Fe₂Ba₃O₅Br₂ (space group I2₁3, cubic); r2SCAN meta-GGA (remark: not the ground state); cell length a 10.12 Å; vs lab value: a = 10.004 Å (diffraction)
Ga₅Co₄Rh (110) surface (space group P4/mmm, tetragonal), 4.1 Å film; DFT (PBEsol); N(E) within ~0.2 eV of EF 1.384 states/eV per atom; spin polarisation near the Fermi level -63.15 %; largest local spin magnetic moment μ_spin 0.888 Bohr magnetons
SrCaSeS3 (space group Aem2); DFT (PBEsol); vL (polycrystal) 5.136 km s⁻¹; transverse sound velocity vt of the polycrystalline aggregate 2.942 km s⁻¹; ΘD (elastic) 344.6 K
NiWO4 (space group P2/c), In substituting for Ni, 1 in 4; r2SCAN+rVV10 (remark: not the ground state); net spin magnetization integrated over the cell 5 Bohr magnetons; largest local spin magnetic moment μ_spin 1.600 Bohr magnetons
Rb₄SeTe (space group R3̄m, rhombohedral), V_Rb[0] center (4-fold site), 24-atom cell; r2SCAN meta-GGA; average outward relaxation of the first-neighbor shell around the defect 0.098 Å; maximum host-atom displacement Δr_max 0.211 Å
Ga₇Pt₄Sr₃ (space group P1̄, triclinic), V_Pt[0] center (5-fold site), 28-atom cell, from the pure elements; r2SCAN meta-GGA; formation energy E_f 2.31 eV
SnMo₃S₅Se₃ (space group P3m1, trigonal), V_S[0] center (site 4 of 5), 36-atom cell, from the pure elements; r2SCAN+rVV10 (remark: doubtful: the cells may differ in a second way, such as a distortion that only some of them made, so their differences needn't come from the stated change); formation energy E_f -0.74 eV
GeSe (space group R3̄m, rhombohedral), atomically thin sheet, 1 layer; MVS; average electron effective mass 0.34 mₑ
Sn₄Al (001) surface (space group Ccce, orthorhombic), 13.2 Å film; DFT-LDA; theoretical bandgap energy 0.00 eV
Hf₄Ca₃SrO₁₂ (space group Pm, monoclinic), Ba_Ca center (site 2 of 3), 1 in 6; HSE06 hybrid DFT; cell length a 5.672 Å; b lattice parameter 8.069 Å; lattice constant c 5.780 Å; ⟨dNN⟩ (dopant site, 8-fold coordination) 2.753 Å; volume change per atom 1.999 %
W₅Ta (space group C2/m, monoclinic); r2SCAN+SOC (remark: doubtful: it includes the strain energy of another functional's geometry); formation energy from the elements -0.07 eV per atom
InGa2AsSb2 (space group Cm); DFT (PBEsol); G_VRH 28.83 GPa; Young's modulus E in the Hill approximation 73.37 GPa; Poisson's ratio (Voigt–Reuss–Hill average) 0.272; empirically predicted hardness HV 4.354 GPa; vL (polycrystal) 4.059 km s⁻¹; transverse sound velocity vt of the polycrystalline aggregate 2.271 km s⁻¹
Ba2SrIn2AsP3 (space group Cm); DFT (PBEsol); volume per atom 27.6 Å^3/atom
AlZn₃Ca (100) surface (space group I4mm, tetragonal), 4.2 Å film; HSEsol; work function φ 3.44 eV
FeTa₅ (space group C2/m, monoclinic); DFT (PBEsol); N(E) within ~0.4 eV of EF 0.842 states/eV per atom; spin polarisation near the Fermi level 0.43 %; G_VRH 78.90 GPa; Young's modulus E in the Hill approximation 211.3 GPa; largest local spin magnetic moment μ_spin 0.334 Bohr magnetons; Poisson's ratio (Voigt–Reuss–Hill average) 0.339
ZnSnSiO5 (space group Amm2), neutral Zn-on-Sn antisite, 48-atom cell; TM; net spin magnetization integrated over the cell 1.999 Bohr magnetons; largest local spin magnetic moment μ_spin 0.432 Bohr magnetons
HfCoFeSi₂ (space group I4̄m2, tetragonal), Co_Fe[0] center, 25-atom cell, from the pure elements; MACE-MPA-0 (machine-learned potential); formation energy E_f -0.30 eV
ZnK₂Ge₂O₆ (space group C222₁, orthorhombic), Al_Zn center, 1 in 4; PBEsol+D3 (remark: doubtful: it includes the strain energy of another functional's geometry); energy of substitution -2.12 eV
CrTa₅C₆ (space group P1̄, triclinic); r2SCAN meta-GGA; N(E) within ~0.4 eV of EF 0.296 states/eV per atom; spin polarisation near the Fermi level 10.45 %; largest local spin magnetic moment μ_spin 2.347 Bohr magnetons
Hg2ZnS3 (space group Cmc21), (100) surface, 6.0 Å film; DFT (PBEsol); conduction band minimum below the vacuum level 4.28 eV
IrPt2PdSi4 (space group Pm); r2SCAN meta-GGA; N(E) within ~0.4 eV of EF 0.221 states/eV per atom
AuRbCsCl (space group R3m, rhombohedral); HSE06 hybrid DFT; cell length a 4.960 Å; lattice constant c 24.83 Å; density ρ 4.245 g/cc; average nearest-neighbor distance ⟨dNN⟩ 3.467 Å; shortest interatomic distance 3.388 Å
CuNiSr₂P₂ (112̄0) surface (space group P6̄m2, hexagonal), 9.9 Å film; r2SCAN meta-GGA; work function φ 3.28 eV
tetragonal TiPbO₃ (space group P4mm, tetragonal), Sn_Pb center, 1 in 8; HSE06 hybrid DFT; theoretical maximum gap around the Fermi energy 2.592 eV; theoretical energy of the lowest unoccupied state relative to the highest occupied state 2.592 eV
MoTi₂C₂N (space group Imm2, orthorhombic); MACE-MPA-0 (machine-learned potential); volume per atom 10.0 Å^3/atom
Ni2GeO4 (space group Fd-3m), Zn substituting for Ge, 1 in 4; PBEsol+DMFT; largest paramagnetic-state d-shell local moment at long times 1.848 Bohr magnetons; largest equal-time local magnetic moment of any d shell 1.894 Bohr magnetons
La6Ir2CoAu (space group R3), Pd substituting for Au, 1 in 4; optB88-vdW; N(E) within ~0.4 eV of EF 0.793 states/eV per atom
Co₂NbMg (110) surface (space group Fm3̄m, cubic), 10.6 Å film; HISS; total magnetic moment per atom 0.51 μ_B/atom
NiRb₂H₄, slab cut parallel to the (100) plane, about 9 Å thick (on the ordered crystal's own axes); HSE12; theoretical bandgap energy 3.24 eV
LaK₂O₆At (space group Fm3̄m, cubic), I_At center, 1 in 4; r2SCAN meta-GGA; cell length a 8.628 Å; ⟨dNN⟩ (dopant site, 6-fold coordination) 1.894 Å; volume change per atom -1.428 %
Al₄Au₃IrLa₂ (space group C222, orthorhombic), Ag_Au center (4-fold site), 1 in 9; r2SCAN meta-GGA; cell length a 6.217 Å; b lattice parameter 6.239 Å; lattice constant c 10.44 Å; ⟨dNN⟩ (dopant site, 4-fold coordination) 2.557 Å; volume change per atom 0.189 %
RaAs₂O₆ (space group P3̄1m, trigonal), V_As[0] center, 27-atom cell; HISS (remark: doubtful); theoretical maximum gap around the Fermi energy 1.690 eV